Simulation summary

| crystal | symmetry | method | volume [Å³ per atom] | lab value |
|---|---|---|---|---|
| Ag2S | P212121 | PET-OMAD-S (machine-learned potential) | 17 | Ag2S (P21/c): volume 18.90 Å³/atom (diffraction) |
| In2SiS | P-4m2 | MS1 | 28 | - |
| Sr2Pb4Te3Se3 | C2/m | MACE-MPA-0 (machine-learned potential) | 34 | - |
| BaIrRhSi2 | I-4m2 | r2SCAN | 21 | - |
| lanthanum silver nickel arsenide (La2AgNi3As4) | P-4m2 | PBEsol | 18 | - |
| scandium manganese carbide (ScMn2C2) | Fddd | PBEsol | 10 | - |
| Pb4SSe2Te | P4/mmm | SevenNet-0 (machine-learned potential) | 31 | - |
| YLuH2O2S2 | Pm | MS-PBEl | 15 | - |
| HfTiS2Se2 | P2/m | r2SCAN+D3(BJ) | 22 | - |
| tantalum niobium nitride (TaNb7N8) | P-6m2 | HSE06 | 10 | - |
| Al2In4PAs5 | P1 | HSE06 | 26 | - |
| KHSeO3 (potassium hydrogen selenite) | P-1 | PBEsol | 14 | - |
| La-Sc-Pt compound LaScPt2 | P4/mmm | PET-MAD-S 1.6 (machine-learned potential) | 21 | - |
| Cu2ZnSiSe3Te | Cm | PBEsol | 22 | - |
| Cu2SiS2Se | Imm2 | r2SCAN | 19 | - |
| Hf7ZrC2N2 | C2 | PBEsol | 16 | - |